Calculated properties

cesium silver bismuth chloride double perovskite | r2SCAN | lattice parameter along the a axis 10.80 angstrom | density ρ 4.189 g/cm^3 | ⟨d_NN⟩ 2.921 angstrom [lab value: a = 10.793 Å (293 K, diffraction)]
antiperovskite Sr3NSb (space group Pm-3m, No. 221), at 2 GPa | PBEsol | lattice parameter along the a axis 5.070 angstrom | density ρ 5.080 g/cm^3 | ⟨d_NN⟩ 2.745 angstrom | smallest first-neighbour distance of strontium 2.535 angstrom | longest Sr–X distance (X = first-shell neighbor) 2.535 angstrom | volume change -3.537 % [lab value: Sr3NSb (Pm-3m) at ambient pressure: a = 5.173 Å (Guinier powder XRD)]
delafossite copper gallium oxide (space group R-3m, No. 166), uniaxial strain ε = +2.4% along [0001] | PBEsol | lattice parameter along the a axis 2.953 angstrom | c-axis lattice parameter 17.55 angstrom | density ρ 6.210 g/cm^3 | ⟨d_NN⟩ 1.910 angstrom | smallest first-neighbour distance of oxygen 1.880 angstrom | longest O–X distance (X = first-shell neighbor) 2.000 angstrom [lab value: unstrained CuGaO2 (R-3m): density 6.034 g/cm³ (X-ray); unstrained CuGaO2 (delafossite, R-3m): a = 2.977, c = 17.171 Å]
sodium bifluoride (space group R-3m, No. 166), at 2 GPa | PBEsol | lattice parameter along the a axis 3.371 angstrom | c-axis lattice parameter 13.74 angstrom | density ρ 2.283 g/cm^3 | ⟨d_NN⟩ 1.420 angstrom | smallest first-neighbour distance of sodium 2.261 angstrom | longest Na–X distance (X = first-shell neighbor) 2.261 angstrom [lab value: NaHF2 (R-3m) at ambient pressure: a = 3.474, c = 13.75 Å (diffraction), density 2.14 g/cm³]
Sr2ZnN2 (space group I4/mmm, No. 139), biaxial ε_∥ = +1.5%, (001) plane | PBEsol | lattice parameter along the a axis 3.884 angstrom | c-axis lattice parameter 12.64 angstrom | density ρ 4.680 g/cm^3 | ⟨d_NN⟩ 2.091 angstrom | smallest first-neighbour distance of strontium 2.494 angstrom | longest Sr–X distance (X = first-shell neighbor) 2.752 angstrom [lab value: unstrained Sr2ZnN2 (I4/mmm): a = 3.857, c = 12.935 Å (diffraction)]
D022-TiGa3 | PBEsol | lattice parameter along the a axis 3.745 angstrom | c-axis lattice parameter 8.677 angstrom | density ρ 7.014 g/cm^3 | ⟨d_NN⟩ 2.648 angstrom | smallest first-neighbour distance of gallium 2.648 angstrom | longest Ga–X distance (X = first-shell neighbor) 2.866 angstrom [lab value: a = 3.789, c = 8.734 Å (D022)]
rhombohedral LaAlO3 (space group R-3c), at 1.5 GPa | PBEsol | lattice parameter along the a axis 5.339 angstrom | c-axis lattice parameter 13.01 angstrom | density ρ 6.633 g/cm^3 | ⟨d_NN⟩ 2.011 angstrom | smallest first-neighbour distance of lanthanum 2.482 angstrom | longest La–X distance (X = first-shell neighbor) 2.857 angstrom [lab value: LaAlO3 (perovskite, R-3c) at ambient pressure: density 6.532 g/cm³ (from unit-cell volume); LaAlO3 (pseudocubic perovskite, R-3c) at ambient pressure: a = 3.792 Å (single crystal, pseudocubic cell)]
graphite (carbon) (space group P63/mmc, No. 194) | rev-vdW-DF2 | lattice parameter along the a axis 2.468 angstrom | c-axis lattice parameter 6.599 angstrom | density ρ 2.291 g/cm^3 | ⟨d_NN⟩ 1.425 angstrom | smallest first-neighbour distance of carbon 1.425 angstrom | longest C–X distance (X = first-shell neighbor) 1.425 angstrom [lab value: a = 2.46, c = 6.67 Å (graphite), density 3.51 g/cm³ (hexagonal diamond, theoretical density)]
cubic tantalum carbide, at 10 GPa | PBEsol | lattice parameter along the a axis 4.400 angstrom | density ρ 15.05 g/cm^3 | ⟨d_NN⟩ 2.200 angstrom | smallest first-neighbour distance of tantalum 2.200 angstrom | longest Ta–X distance (X = first-shell neighbor) 2.200 angstrom | volume change -2.711 % [lab value: TaC (NaCl type, Fm-3m) at ambient pressure: density 14.65 g/cm³ (X-ray); TaC (fcc, Fm-3m) at ambient pressure: a = 4.46 Å]
hcp magnesium | PBEsol | lattice parameter along the a axis 3.169 angstrom | c-axis lattice parameter 5.171 angstrom | density ρ 1.795 g/cm^3 | ⟨d_NN⟩ 3.167 angstrom [lab value: a = 3.209, c = 5.213 Å (hcp, 293 K), density 1.738 g/cm³ (near STP)]
TiTa2Ru3 (space group P4/mmm) | r2SCAN | lattice parameter along the a axis 3.067 angstrom | c-axis lattice parameter 9.732 angstrom | density ρ 12.93 g/cm^3 | ⟨d_NN⟩ 2.694 angstrom
wurtzite indium nitride, uniaxial strain ε = +1.2% along [11-20] | PBEsol | lattice parameter along the a axis 3.529 angstrom | c-axis lattice parameter 5.687 angstrom | density ρ 6.918 g/cm^3 | ⟨d_NN⟩ 2.155 angstrom | smallest first-neighbour distance of indium 2.155 angstrom | longest In–X distance (X = first-shell neighbor) 2.163 angstrom [lab value: unstrained InN (P63mc): density 6.81 g/cm³ (298 K); unstrained InN (wurtzite, P63mc): a = 3.53, c = 5.7 Å (powder X-ray diffraction)]